Computed values

Calculations on NiMnFeCl6 in Pnn2, orthorhombic with DFT-r2SCAN yield a theoretical band gap E_g of 0.66 eV.
Calculations on Li2MgGeS4 in Pc with DFT-HSE06 yield a theoretical band gap E_g of 4.05 eV.
With DFT-HSE06, we obtain for CdAs2Te2 in C222_1, orthorhombic a theoretical band gap E_g of 1.28 eV.
Calculations on TlMn3AlO8 in R-3m, rhombohedral with DFT-HSE06 yield a theoretical band gap E_g of 3.00 eV.
With DFT-HSE06, we obtain for NaLiP2O6 in C2 a theoretical band gap E_g of 7.23 eV.
Calculations on CaRuRh in Cmcm with DFT-r2SCAN yield a theoretical band gap E_g of 0.00 eV.
With DFT-r2SCAN, we obtain for rubidium niobate (RbNbO3) in P4mm, tetragonal a theoretical band gap E_g of 2.10 eV.
With DD-RSH-CAM with spin-orbit coupling, we obtain for Hg2GeS4 in I-4, tetragonal a theoretical band gap E_g of 2.28 eV.
Calculations on LiScP2Se6 in P-31c, trigonal with HSEsol yield a theoretical band gap E_g of 2.63 eV.
Calculations on barium hydride (BaH2) in P4/nmm, tetragonal with DFT-HSE06 yield a theoretical band gap E_g of 3.58 eV.
With r2SCAN+rVV10, we obtain for Sr3Fe2O5(OH)4 in P1, triclinic a theoretical band gap E_g of 0.54 eV.
With DFT-HSE06, we obtain for PdSiO2F2 in Cmcm, orthorhombic a theoretical band gap E_g of 3.08 eV.
With DFT-HSE06, we obtain for manganese bismuth telluride (Bi2MnTe4) in R-3m, rhombohedral a theoretical band gap E_g of 1.37 eV. In the lab, it shows a band gap of 0.17 eV (single crystal, 30 K, infrared interband onset).
With r2SCANh, we obtain for Ba2Sr2Bi2O9 in P-3m1 a theoretical band gap E_g of 1.63 eV.
With r2SCANh, we obtain for α-cadmium(II) sulfate in Pmn2_1, orthorhombic a theoretical band gap E_g of 5.04 eV.
With DD-r2SCANH with spin-orbit coupling, we obtain for rock salt rubidium fluoride a theoretical band gap E_g of 11.07 eV. Experiment gives it a band gap of 10.0 eV (cubic NaCl).
Calculations on LiBe2P2N5 in Cmc2_1, orthorhombic with DFT-HSE06 yield a theoretical band gap E_g of 6.27 eV.
With DFT-HSE06, we obtain for K3NCl6 in C2/m a theoretical band gap E_g of 3.87 eV.
With GW (G0W0@HSE06), we obtain for CsH7 in P2_13, cubic (start: HSE06) a theoretical band gap E_g of 6.46 eV.
Calculations on RbMn2AsS in Pnma with DFT-HSE06 yield a theoretical band gap E_g of 2.11 eV.
With DFT-HSE06, we obtain for KNa(BF4)2 in R32, rhombohedral a theoretical band gap E_g of 10.10 eV.
Calculations on InBr in Cmcm with HSEsol yield a theoretical band gap E_g of 1.23 eV. Experimentally, InBr (Cmcm) has a band gap of 2.13 eV (single crystal, 2 K, wavelength-modulated absorption).
Calculations on Pb3Hf2O7 in I4/mmm, tetragonal with HSE06+D3 yield a theoretical band gap E_g of 3.04 eV.
With DFT-HSE06, we obtain for K2GeI6 in P4/mnc, tetragonal a theoretical band gap E_g of 0.84 eV.
Calculations on Sr2AsF in P3m1, trigonal with DFT-r2SCAN yield a theoretical band gap E_g of 1.09 eV.
With DD-r2SCANH with spin-orbit coupling, we obtain for chalcopyrite copper gallium selenide a theoretical band gap E_g of 1.23 eV. In experiments on it, the band gap is 1.67 eV (chalcopyrite).
With DD-r2SCANH, we obtain for beryllium tetrafluoroborate (Be(BF4)2) in C2, monoclinic a theoretical band gap E_g of 15.74 eV.
Calculations on NaScSi2O6 pyroxene with DFT-PBE yield a theoretical band gap E_g of 4.98 eV.
Calculations on CaTl2Pb2 in C2/m with r2SCAN+rVV10 yield a theoretical band gap E_g of 0.00 eV.
Calculations on Pb3WO6 in R-3, rhombohedral with DFT-r2SCAN yield a theoretical band gap E_g of 2.08 eV.
With DFT-r2SCAN, we obtain for YNi2Si in Pnma, orthorhombic a theoretical band gap E_g of 0.00 eV.
Calculations on Sr4NiCo2O9 in Imm2 with DFT-r2SCAN yield a theoretical band gap E_g of 0.54 eV.